* tetragonal As4 Nb5 (space group I4/m, #87): PBE calculated energy band gap 0.0 eV
* β-trisilicon tetranitride: HSE06@PBE calculated energy band gap 5.8 eV [measured: Si3N4 (amorphous): band gap 5.0 eV (approximate value)]
* hexagonal Al2Se3 (dialuminum triselenide) (space group P6_1, #169), under 2 GPa pressure: HSE06@PBE calculated energy band gap 2.9 eV [measured: Al2Se3 (wurtzite, P63mc) at ambient pressure: band gap 3.1 eV (298 K)]
* trigonal Hg1 S2 Zn1 (space group P3m1, #156): PBEsol calculated energy band gap 0.2 eV
* LaPb3 (space group Pm-3m): LDA+SOC calculated energy band gap 0.0 eV [measured: band gap 0 eV (a metal, no gap)]
* trigonal Co2 Ge1 Ni6 Si3 (space group P3m1, #156), under 10 GPa pressure: PBE calculated energy band gap 0.0 eV
* orthorhombic PbSnO3 (lead metastannate) (space group Cmcm, #63): HSE06 calculated energy band gap 3.0 eV [measured: PbSnO3 (Fd-3m): band gap 2.8 eV (powder, UV-vis diffuse reflectance)]
* WMoS2Se2 (space group P3m1): PBE+D3(BJ) calculated energy band gap 0.6 eV [measured: WMoS2Se2 (alloy, P63/mmc): optical gap 1.74 eV (nanostructure, UV-Vis absorbance)]